Calculated properties

DFT (PBEsol) predicts that Na2YBiTe2Se2 [P2/m] has an atomic volume of 28.8 A^3/atom.
HSE12 gives niobium(II) sulfide [Cmcm, No. 63] an atomic volume of 15.2 A^3/atom. As measured, NbS (P-6m2) has a volume of 15.55 Å³/atom (diffraction).
hybrid DFT (HSE06) predicts that β-cristobalite-type GeO2 [I-42d] has an atomic volume of 16.6 A^3/atom. Experimentally, GeO2 (P42/mnm) has a volume of 9.20 Å³/atom (diffraction).
HSEsol gives Ir$_5$Ni [P4/mmm, No. 123] an atomic volume of 13.2 A^3/atom.